Computed values

TiNbRu3Ga (space group Amm2) was studied in DFT-PBEsol, where its frequency of the lowest Γ-point optical mode (negative values denote imaginary frequencies) equals 125.6 1/cm.

Pd2FeAu (space group No. 123) was studied in PET-OMat-S (machine-learned potential), where its E_f equals -0.11 eV per atom.

Cs2LiIrCl6 (space group No. 225) was studied in PET-MAD-S 1.6 (machine-learned potential) (remark: without LO-TO splitting), where its ω_max(Γ) equals 320 1/cm.

Within r²SCAN+SOC, Ca2RhAgGa (space group No. 44) is found to have a D(E) averaged from about 0.2 eV below to about 0.2 eV above E_F of 0.448 states/eV per atom.

Within rVV10, PSeCl (space group No. 11) is found to have a density ρ of 3.431 g cm⁻³, an average nearest-neighbor distance of 2.495 Å, a lattice constant a of 6.087 Å, a lattice parameter b of 3.663 Å, a lattice constant c of 6.313 Å and a β (conventional cell) of 91.02 °.

Within OFR2, Li2InAsS4 (space group No. 121) is found to have an atomic volume of 21.0 Å³ per atom.

Within r²SCAN+rVV10, germanium(II) telluride (GeTe) (space group No. 63) (remark: without LO-TO splitting) is found to have an ω_max(Γ) of 269 1/cm. As measured, GeTe (R3m) has a highest zone-centre phonon of 123 cm⁻¹ (Raman).

Within SevenNet-l3i5 (machine-learned potential), YScCd (space group No. 107) is found to have a shear modulus (VRH average) of 15.53 GPa, a polycrystalline Young's modulus (Hill) of 41.42 GPa, an elastic stiffness constant C11 of 58.01 GPa, an elastic stiffness constant C12 of 30.88 GPa, an elastic stiffness constant C13 of 36.48 GPa and an elastic stiffness constant C33 of 50.02 GPa.

TaCo2B4 (space group No. 71) was studied in DFT-HSE06, where its D(E) averaged from about 0.2 eV below to about 0.2 eV above E_F equals 0.198 states/eV per atom.

Within DFT-r2SCAN, Cd3ZnS4 (space group P-43m) (at 3 GPa) is found to have a directionally averaged lattice thermal conductivity κ_L at 300 K of 7.574 W/(m K) and an average κ_L at 300 K (isotopically pure) of 7.887 W/(m K).

Within DFT-HSE06, Cs2Ga2As2O (space group No. 12) is found to have a minimum first-shell distance around Ga of 1.872 Å and a longest Ga bond length in the first coordination shell of 1.872 Å.

Within PBEsol+DMFT, ordered Ba0.5Sr1.5CoPdN (space group No. 69) (-0.5% biaxial strain parallel to (010)) is found to have a maximum dynamically screened moment of a d shell in the paramagnetic state of 1.542 μ_B and a largest instantaneous d-shell magnetic moment of 1.935 μ_B.

Within DD-RSH-CAM, Cs2AuAs (space group No. 63) (-0.75% biaxial strain parallel to (001)) is found to have a theoretical band gap of 1.81 eV.

Within DFT-PBEsol, Rb3TlCl4 (space group I4/mmm) (-3% biaxial strain in the (100) plane) is found to have a mean clamped-ion dielectric constant of 2.983 and a static refractive index n(0) averaged over directions of 1.727.

ZrNbGaC (space group No. 187) was studied in DFT-r2SCAN, where its atomic volume equals 15.6 Å³ per atom.

Within SevenNet-l3i5+D3(BJ) (machine-learned potential), neon (Ne) (space group No. 223) is found to have a frequency of the lowest Γ-point optical mode (negative values denote imaginary frequencies) of -84.03 1/cm.

Within DFT-r2SCAN, TiPdNiGa (space group F-43m) (on the lattice of TiPdNiAl) is found to have a D(E) averaged from about 0.2 eV below to about 0.2 eV above E_F of 0.787 states/eV per atom, a Fermi-surface average of v_F of 3.177 10⁵ m/s and a largest local magnetic moment (spin contribution) of 0.000 μ_B.

Within DFT-PBEsol, ordered Mg0.5Cd0.5S0.5Te0.5 (space group No. 160) (-1% biaxial strain parallel to (0001)) is found to have a theoretical min. direct gap of 0.668 eV.

Cu2NiAl3 (space group No. 123) was studied in DFT-r2SCAN, where its density ρ equals 5.916 g cm⁻³, its average nearest-neighbor distance equals 2.513 Å, its lattice constant a equals 2.903 Å, its lattice constant c equals 8.883 Å and its mean distance between the copper site and the 14 closest atoms equals 2.717 Å.

Within optPBE-vdW, RuCuBi2O6 (space group No. 146) (remark: not the ground state) is found to have a D(E) averaged from about 0.2 eV below to about 0.2 eV above E_F of 0.351 states/eV per atom, a spin polarization near E_F of 0.83 % and a largest local magnetic moment (spin contribution) of 1.629 μ_B.

Within DFT-HSE06, NiPtBr6 (space group No. 148) (remark: not the ground state; without LO-TO splitting) is found to have an ω_max(Γ) of 224 1/cm.

Within DFT-r2SCAN, Be2Zn3S4Se (space group No. 119) is found to have an atomic volume of 18.0 Å³ per atom.

MgZn3O4 (space group P-4m2) (+3% biaxial strain in the (001) plane) was studied in DFT-r2SCAN, where its lattice strain Δd/d_0 of the (001) planes equals -4.973 %.

Within AM05, aluminum orthoniobate (AlNbO4) (space group No. 109) is found to have a reciprocal of the direction-averaged inverse hole effective mass of 1.745 mₑ, a shear modulus (VRH average) of 103.3 GPa, a polycrystalline Young's modulus (Hill) of 266.9 GPa, an elastic stiffness constant C11 of 424.4 GPa and an elastic stiffness constant C12 of 39.10 GPa.

Sc2SiGeSe6 (space group R3) was studied in HSE06+D3(BJ), where its theoretical min. direct gap equals 2.006 eV.

Hf2Mn3Ir (space group No. 166) (-1% biaxial strain parallel to (11-20)) was studied in PBEsol+DMFT (remark: not the ground state), where its theoretical band gap equals 0.00 eV.

Within DFT (LDA), TiRu5 (space group No. 65) (remark: doubtful: it includes the strain energy of another functional's geometry) is found to have an E_f of -0.09 eV per atom.

Mg3Rh2Cu (space group No. 123) was studied in rSCAN, where its atomic volume equals 14.8 Å³ per atom.

Within DFT-PBEsol, MnP-type tungsten monophosphide (space group No. 62) (uniaxial [100] strain of -2%) is found to have a room-temperature resistivity of 37.2 micro-ohm cm. As measured, unstrained WP (orthorhombic MnP-type (B31), Pnma) has a resistivity of 40 μΩ cm (single crystal, 295 K, four-probe resistivity).

LaPd2Sb (space group No. 166) was studied in revTPSS, where its E_f equals -0.86 eV per atom.

Within DFT-HSE06, ordered Na0.5Li1.5SrSe2 (space group No. 8) is found to have an atomic volume of 24.4 Å³ per atom.

ordered Mg0.25Hg0.75S0.75Te0.25 (space group No. 31) was studied in DFT-r2SCAN, where its reciprocal of the direction-averaged inverse hole effective mass equals 0.234 mₑ.